Computed values

orthorhombic Al2In2N2PAs (Pmm2, no. 25); HSE06 (remark: without LO-TO splitting); highest zone-center phonon 571 cm-1
tetragonal CuHg2BS4 (I-4, no. 82), uniaxially strained by +1.5% along [100]; PET-OMat-S (machine-learned potential) (remark: without LO-TO splitting); highest zone-center phonon 582 cm-1
triclinic InBiTa2O8 (P-1, no. 2), biaxially strained by +1.6% in the (001) plane, cell otherwise fixed; HSE06 (remark: without LO-TO splitting); highest zone-center phonon 879 cm-1
monoclinic LuWN3 (P2_1/m, no. 11); PET-MAD-S 1.6 (machine-learned potential) (remark: without LO-TO splitting); highest zone-center phonon 911 cm-1
monoclinic CuBi2VO6 (C2/m, no. 12), in the unit cell of CuBi2MnO6; PET-OMat-S (machine-learned potential) (remark: without LO-TO splitting); highest zone-center phonon 677 cm-1
BeHg3TeS3 (R3m), -0.8% uniaxial strain along [1-100]; MACE-MPA-0 (machine-learned potential) (remark: without LO-TO splitting); highest zone-center phonon 445 cm-1
rhombohedral CdNiC2O6 (R-3, no. 148), biaxially strained by -1% in the (0001) plane; PBEsol (remark: without LO-TO splitting); highest zone-center phonon 1408 cm-1
trigonal ZrVI6 (P-31m, no. 162); rVV10 (remark: not the ground state; without LO-TO splitting); highest zone-center phonon 204 cm-1
OsRuP4 (P2/m); PET-MAD-S 1.6 (machine-learned potential) (remark: without LO-TO splitting); highest zone-center phonon 503 cm-1
monoclinic SrPbCdO2ICl (Cm, no. 8), in the unit cell of CaPbCdO2ICl; PBEsol (remark: without LO-TO splitting); highest zone-center phonon 489 cm-1
hexagonal Nb4Ag3 (P6/mmm, no. 191); PBEsol (remark: without LO-TO splitting); highest zone-center phonon 308 cm-1
fluorite-type PtIn2, sheared by +1.5% between the [110] and [001] axes; HSEsol (remark: without LO-TO splitting); highest zone-center phonon 147 cm-1
tetragonal Ti2VB2 (P4/mbm, no. 127); PET-MAD-S 1.6 (machine-learned potential) (remark: without LO-TO splitting); highest zone-center phonon 688 cm-1
rhombohedral LaSc3O6 (R3, no. 146); SevenNet-0 (machine-learned potential) (remark: without LO-TO splitting); highest zone-center phonon 628 cm-1
tetragonal ordered Mg0.5Cd0.5O (I-42d, no. 122), at a pressure of 12 GPa; PBEsol (remark: without LO-TO splitting); highest zone-center phonon 624 cm-1
PbCdSn2Se4 (C2/m); PBEsol (remark: without LO-TO splitting); highest zone-center phonon 149 cm-1
half-Heusler TiIrAs (F-43m), at 8 GPa; LDA (remark: without LO-TO splitting); highest zone-center phonon 280 cm-1
layered perovskite strontium orthotitanate; r2SCAN (remark: without LO-TO splitting); highest zone-center phonon 565 cm-1 [experiment: highest zone-centre phonon = 578 cm⁻¹ (powder, Raman)]
orthorhombic ordered Mg0.2Cd0.4Zn0.4S (Imm2, no. 44), biaxially strained by +1% in the (001) plane, cell otherwise fixed; r2SCAN (remark: without LO-TO splitting); highest zone-center phonon 379 cm-1
monoclinic Sr5MgO6 (C2/m, no. 12); r2SCAN (remark: without LO-TO splitting); highest zone-center phonon 464 cm-1
rhombohedral Zn3In2O6 (R3m, no. 160), biaxially strained by +1.5% in the (0001) plane; PET-OMAD-S (machine-learned potential) (remark: without LO-TO splitting); highest zone-center phonon 660 cm-1
TiTaC2 (R3m); HSE06 (remark: without LO-TO splitting); highest zone-center phonon 745 cm-1
tetragonal WPtCu (P4/nmm, no. 129), biaxially strained by -2% in the (110) plane; r2SCAN (remark: without LO-TO splitting); highest zone-center phonon 247 cm-1
cubic ordered InP0.875As0.125 (F-43m, no. 216); GFN1-xTB (tight binding) (remark: without LO-TO splitting); highest zone-center phonon 332 cm-1
orthorhombic Tl2PdCl3Br (Amm2, no. 38), +1.6% strain along the [001] axis, no transverse cell relaxation; PBEsol (remark: without LO-TO splitting); highest zone-center phonon 327 cm-1
orthorhombic CsPS3 (Immm, no. 71); PBEsol (remark: without LO-TO splitting); highest zone-center phonon 652 cm-1
rhombohedral MgSn3S2Se2 (R3m, no. 160); PBEsol (remark: without LO-TO splitting); highest zone-center phonon 252 cm-1
tetragonal YSbO2F2 (P-4m2, no. 115); SevenNet-0 (machine-learned potential) (remark: without LO-TO splitting); highest zone-center phonon 439 cm-1
orthorhombic Li2AgAuZrS4 (I222, no. 23); PBEsol (remark: without LO-TO splitting); highest zone-center phonon 400 cm-1
tetragonal MgGdPtGe2 (I-4m2, no. 119); r2SCAN (remark: without LO-TO splitting); highest zone-center phonon 313 cm-1
orthorhombic Hf2TaIrO8 (Cmm2, no. 35); PBEsol (remark: without LO-TO splitting); highest zone-center phonon 798 cm-1
InAlPSb (Pmm2); PBEsol (remark: without LO-TO splitting); highest zone-center phonon 377 cm-1